When NbWS3Se [P3m1, No. 156] is calculated with r2SCAN+D3(BJ)+SOC, the density of states within about 0.4 eV of the Fermi energy is 0.373 states/eV per atom.
When FeCu2 [Fmmm, No. 69] ((001) plane strained biaxially by +0.75%) is calculated with r2SCAN (remark: not the ground state), the density of states within about 0.4 eV of the Fermi energy is 0.793 states/eV per atom and the maximum site-projected spin moment is 2.758 μB.
We ran HSE06 on Zr3IrCoNiAl3 [P-6] and found that its density of states within about 0.4 eV of the Fermi energy is 0.327 states/eV per atom.
When Ti3ZrC3 [Cmcm, No. 63] (same cell size and shape as Ti3VC3) is calculated with PBEsol, the density of states within about 0.4 eV of the Fermi energy is 0.400 states/eV per atom, the polycrystalline shear modulus in the Voigt-Reuss-Hill approximation is 161.5 GPa, the VRH Young's modulus is 409.6 GPa, the Voigt-Reuss-Hill Poisson ratio ν_VRH is 0.268, the longitudinal wave velocity of the polycrystalline aggregate is 9.290 km/s and the S-wave velocity of the polycrystalline material is 5.227 km/s.
We ran r2SCAN on ZrTi2PdNi3P4 [Pm, No. 6] ((001) plane strained biaxially by -1.5%) and found that its density of states within about 0.4 eV of the Fermi energy is 0.393 states/eV per atom, its strain energy per atom is 6.090 meV atom⁻¹ and its direction-averaged in-plane stress σip (positive for tension) is -4.473 GPa.
When Nb2TaVPb4Sb4 [I4mm, No. 107] is calculated with LAK, the density of states within about 0.4 eV of the Fermi energy is 0.401 states/eV per atom, the spin polarization near EF is -1.25 % and the maximum site-projected spin moment is 2.232 μB.
When WAu3 [Pmmn, No. 59] is calculated with HSE03, the density of states within about 0.4 eV of the Fermi energy is 0.827 states/eV per atom.
When Rh2Au4In7Sn [Pm] is calculated with PBEsol, the density of states within about 0.4 eV of the Fermi energy is 0.389 states/eV per atom.
We ran PBEsol on YZr3N4 [P6_3/mmc, No. 194] and found that its density of states within about 0.4 eV of the Fermi energy is 0.296 states/eV per atom, its polycrystalline shear modulus in the Voigt-Reuss-Hill approximation is 152.3 GPa, its VRH Young's modulus is 377.2 GPa, its elastic tensor component C11 is 431.6 GPa, its elastic tensor component C12 is 136.3 GPa and its elastic tensor component C13 is 147.9 GPa.
When Sn3Si5C6Ge2 [P3m1, No. 156] (+1.6% biaxial strain parallel to (0001), zero out-of-plane strain) is calculated with rev-vdW-DF2, the density of states within about 0.4 eV of the Fermi energy is 0.130 states/eV per atom, the strain energy per atom is 6.259 meV atom⁻¹ and the direction-averaged in-plane stress σip (positive for tension) is 4.114 GPa.
We ran r2SCAN+SOC on Lu2Br5 [P21/m] (-3% uniaxial strain along [010]) (remark: doubtful: the average over energy may be far from the value at the Fermi level itself, and can even change the other way) and found that its density of states within about 0.4 eV of the Fermi energy is 0.353 states/eV per atom.
When Ti2Ir [Fd-3m, No. 227] (+2.4% biaxial strain parallel to (111), zero out-of-plane strain) is calculated with PBEsol, the density of states within about 0.4 eV of the Fermi energy is 1.283 states/eV per atom, the strain energy per atom is 20.76 meV atom⁻¹ and the direction-averaged in-plane stress σip (positive for tension) is 8.747 GPa.
When Pd2Ni12CuAg [Cmmm, No. 65] is calculated with PBEsol (remark: doubtful: two programs disagree under PBEsol), the density of states within about 0.4 eV of the Fermi energy is 1.454 states/eV per atom.
When Ga2B4N5As [P3m1, No. 156] is calculated with HSE06, the density of states within about 0.4 eV of the Fermi energy is 0.083 states/eV per atom.
We ran MS0 on LaRuIrAsP [C222_1, No. 20] and found that its density of states within about 0.4 eV of the Fermi energy is 0.453 states/eV per atom.
We ran HSE06 on Ga3PAs2 [C2/c, No. 15] and found that its density of states within about 0.4 eV of the Fermi energy is 0.404 states/eV per atom.
We ran HISS on AuCu3-type ScGa3 and found that its density of states within about 0.4 eV of the Fermi energy is 0.320 states/eV per atom.
When MnN [I4/mmm, No. 139] ((001) plane strained biaxially by +2%) is calculated with PBEsol+SOC, the density of states within about 0.4 eV of the Fermi energy is 0.496 states/eV per atom, the maximum site-projected spin moment is 2.981 μB and the max. abs. orbital moment on a single atom is 0.003 μB. When unstrained MnN (theta-MnN, tetragonally distorted NaCl type, I4/mmm) is measured, the ordered moment is 3.3 μB (for Mn, 300 K, neutron powder diffraction).
We ran HSE06 on Sc4SbTe3 [Pmmm] and found that its density of states within about 0.4 eV of the Fermi energy is 0.494 states/eV per atom.
When Ta2V2NbCr7Mo4 [I-42m, No. 121] is calculated with HLE17, the density of states within about 0.4 eV of the Fermi energy is 0.831 states/eV per atom.
When MgCd2Y3Au2Ag [Ama2, No. 40] is calculated with HSE06, the density of states within about 0.4 eV of the Fermi energy is 0.561 states/eV per atom.
When Ba2Mg4CoPt [Pm, No. 6] is calculated with r2SCAN, the density of states within about 0.4 eV of the Fermi energy is 0.578 states/eV per atom, the spin polarization near EF is -6.81 % and the maximum site-projected spin moment is 1.811 μB.
We ran r2SCAN-L on BaV5O8 [P4/m, No. 83] and found that its density of states within about 0.4 eV of the Fermi energy is 0.324 states/eV per atom.
We ran r2SCAN+D3(BJ) on NbW3S7Se [P3m1, No. 156] and found that its density of states within about 0.4 eV of the Fermi energy is 0.203 states/eV per atom.
We ran vdW-DF2 on Pb3Cd3S2Te4 [P4mm, No. 99] and found that its density of states within about 0.4 eV of the Fermi energy is 0.273 states/eV per atom.
When TaVTi2Se8 [P-1, No. 2] is calculated with r2SCAN, the density of states within about 0.4 eV of the Fermi energy is 0.399 states/eV per atom, the spin polarization near EF is 52.62 % and the maximum site-projected spin moment is 1.725 μB.
When P [Pa-3, No. 205] (at 4.5 GPa) is calculated with PBEsol+D3(BJ) (remark: doubtful), the density of states within about 0.4 eV of the Fermi energy is 0.330 states/eV per atom.
When SrPt4O8 [R-3m, No. 166] is calculated with PBEsol (remark: doubtful: the cells may be in different spin or electronic states, so their differences needn't come from the stated change), the density of states within about 0.4 eV of the Fermi energy is 0.706 states/eV per atom.
When Magnéli phase V9O17 ((001) plane strained biaxially by -0.75%) is calculated with r2SCAN-L (remark: doubtful: the cells may differ in a second way, such as a distortion that only some of them made, so their differences needn't come from the stated change), the density of states within about 0.4 eV of the Fermi energy is 0.461 states/eV per atom and the maximum site-projected spin moment is 1.383 μB.
We ran r2SCAN+SOC on Hf4Se7Te [P3m1, No. 156] and found that its density of states within about 0.4 eV of the Fermi energy is 0.164 states/eV per atom.
When TiRuSi [Pnma, No. 62] (uniaxially strained by +1% along [010]) is calculated with r2SCAN+D3(BJ) (remark: doubtful: the average over energy may be far from the value at the Fermi level itself, and can even change the other way), the density of states within about 0.4 eV of the Fermi energy is 0.424 states/eV per atom.
We ran PBEsol on Ti8Co4SnSb3 [Cm, No. 8] and found that its density of states within about 0.4 eV of the Fermi energy is 0.870 states/eV per atom.